First-principles data

| Crystal | Space group | System | observed | Functional | Remark | Result |
|---|---|---|---|---|---|---|
| HfTa4Ir5(110) surface | P4/mmm | slab thickness = 8.1 Å | - | HSE06 | - | computed electronic band gap 0.00 eV |
| TiSnTaS6 | Cm | - | - | optB88-vdW | - | electronic density of states near the Fermi level (within about 0.4 eV) 0.335 states/eV per atom |
| Nb5B2P | I4/mcm | - | - | r2SCAN+SOC | - | formation enthalpy -0.86 eV/atom |
| LaPdGe2 | Cmcm | - | - | r²SCAN | - | mean atomic volume 21.2 Å³ per atom |
| zircon gadolinium orthovanadate | - | - | - | DD-r2SCANH | - | computed largest gap near EF 5.245 eV; computed ε(lowest unoccupied) − ε(highest occupied) 5.245 eV; largest on-site spin moment 6.959 Bohr magnetons |
| BaSrAg2Sb2 | P-3m1 | neutral Ag vacancy, 24-atom cell, μi = μi(pure element) | - | GGA-PBEsol | - | defect formation enthalpy ΔHf 0.63 eV |
| Sn5Ge8Si | Imm2 | P substituting for Ge (site 6 of 8), 1-in-16 replacement | - | LDA | - | electronic density of states near the Fermi level (within about 0.4 eV) 0.134 states/eV per atom |
| MgLa2Zn | Fm-3m | neutral Mg-on-La antisite, 32-atom cell, μi = μi(pure element) | - | GGA-PBEsol | - | defect formation enthalpy ΔHf 0.57 eV |
| Rb2MgMnF6 | P4/mmm | neutral Mn interstitial, 30-atom cell | - | HSE06 | not the ground state; doubtful | computed largest gap near EF 1.411 eV |
| InB3N4 | P3m1 | neutral B vacancy (site 2 of 3), 32-atom cell, μi = μi(pure element) | - | LDA | doubtful: it includes the strain energy of another functional's geometry | defect formation enthalpy ΔHf 6.30 eV |
| MgFe4Rh5(110) surface | P4/mmm | slab thickness = 4.2 Å | - | HSE03 | - | workfunction 4.44 eV |
| SrNiGa3 | I4mm | neutral Ga vacancy (5-fold site), 25-atom cell, μi = μi(pure element) | - | HSE06 | doubtful: it includes the strain energy of another functional's geometry | defect formation enthalpy ΔHf 1.30 eV |
| LiBa4Sb3O12 | Im-3m | Sr substituting for Ba, 1 in 8 | - | r²SCAN | - | lattice parameter a 8.215 angstrom; average distance from the impurity site to the 12 nearest atoms 2.867 angstrom; per-atom volume change ΔV/V0 -0.870 % |
| AgAlSiTe4 | I-4 | neutral Te self-interstitial, 35-atom cell, μi = μi(pure element) | - | WC | doubtful: it includes the strain energy of another functional's geometry | defect formation enthalpy ΔHf 1.68 eV |
| strontium lanthanum gallate(100) surface | I4mm | slab thickness = 5.8 Å | - | r2SCAN+D3(BJ)-ATM | - | computed direct band gap 2.709 eV |
| YSc3Rh4Te4 | P-43m | - | - | MACE-MPA-0+D3(BJ) (machine-learned potential) | - | aggregate shear-wave velocity VS 2.622 km/s; Debye temperature from elastic constants 318.6 K |
| BaMgAg2V2O8 | P-3 | - | - | SevenNet-0+D3(BJ) (machine-learned potential) | - | G_VRH 25.88 GPa; Hill Young's modulus EH 70.24 GPa; elastic stiffness coefficient c11 126.1 GPa; elastic stiffness coefficient c12 79.58 GPa; elastic stiffness coefficient c13 56.22 GPa; elastic stiffness coefficient c33 108.5 GPa |
| copper indium ditelluride | Pmn2_1 | - | CuInTe2 (I-42d): longitudinal speed of sound 3.52 km/s (at room temperature, by ultrasonic pulse-echo, on a polycrystal), transverse speed of sound 1.85 km/s (at room temperature, by ultrasonic pulse-echo, on a polycrystal), Debye temperature 195 K (calorimetric, specific heat); CuInTe2 (chalcopyrite, I-42d): Young's modulus 64 GPa (ultrasound); CuInTe2 (I-42d): Poisson's ratio 0.313 | PET-OMat-S+D3(BJ) (machine-learned potential) | - | G_VRH 14.83 GPa; Hill Young's modulus EH 40.24 GPa; Voigt-Reuss-Hill Poisson ratio ν_VRH 0.357; isotropic aggregate VP 3.323 km/s; aggregate shear-wave velocity VS 1.567 km/s; Debye temperature from elastic constants 169.3 K |
| Y2HfO5 | C2/c | In substituting for Hf, 1-in-4 replacement | - | HSE06 | - | computed largest gap near EF 5.322 eV; computed ε(lowest unoccupied) − ε(highest occupied) 0.289 eV; total magnetic moment per cell 1 Bohr magnetons; largest on-site spin moment 0.270 Bohr magnetons |
| ZnHg4SeTe4 | P1 | - | - | r²SCAN | - | mean atomic volume 32.7 Å³ per atom |
| IrRh2CoAl4 | R-3m | (11-20) surface, 4.2 Å film | - | HSE06 | doubtful: it includes the strain energy of another functional's geometry | surface energy per unit area 2.00 J m-2 |
| V2MoGe2 | P4/mbm | - | - | LAK | - | electronic density of states near the Fermi level (within about 0.4 eV) 0.784 states/eV per atom |
| CaTi2O4 | Cmcm | - | - | r²SCAN | - | formation enthalpy -3.24 eV/atom |
| LiLa2FeO6 | R-3 | Pb substituting for Fe, 1-in-4 replacement | - | HSE06 | not the ground state | computed largest gap near EF 1.823 eV; computed ε(lowest unoccupied) − ε(highest occupied) 0.171 eV; total magnetic moment per cell 10 Bohr magnetons; largest on-site spin moment 2.798 Bohr magnetons |
| GaAl2C | P6_3/mmc | - | - | GGA-PBEsol | - | electronic density of states near the Fermi level (within about 0.4 eV) 0.259 states/eV per atom |
| AgAlSTe | I212121 | - | - | DD-r2SCANH | - | computed largest gap near EF 2.210 eV; computed ε(lowest unoccupied) − ε(highest occupied) 2.210 eV |
| NiTi martensite | - | - | - | r²SCAN | - | electronic density of states near the Fermi level (within about 0.2 eV) 0.502 states/eV per atom; Fermi velocity averaged over the Fermi surface 2.706 10⁵ m/s |
| alpha-PbO2-type GeO2 | Pbcn | - | GeO2 (quartz, P3121): refractive index 1.735 | HSE06 | - | strong-absorption onset (α = 10 μm⁻¹) 6.231 eV; reflectivity at 589 nm 10.08 %; index of refraction at 589 nm 1.931; extinction coefficient κ (λ = 589 nm) 0.000; index of refraction at 193 nm 2.180; extinction coefficient κ (λ = 193 nm) 0.172 |
| dirhodium trioxide(II) | - | (010)-oriented surface, slab thickness = 5.2 Å | - | r2SCAN+SOC | doubtful: it includes the strain energy of another functional's geometry | surface energy per unit area 1.93 J m-2 |
| eulytine (bismuth orthosilicate) | - | Be substituting for Si, 1-in-6 replacement | - | GGA-PBEsol | doubtful | substitutional energy 5.53 eV |
| Na4H4ClF7 | Cm | - | - | r²SCAN | - | me* 0.55 m_e |
| MgZn5Te6 | P3m1 | Sb substituting for Te (site 5 of 6), 1 in 18 | - | rSCAN | doubtful: it includes the strain energy of another functional's geometry | substitutional energy 1.71 eV |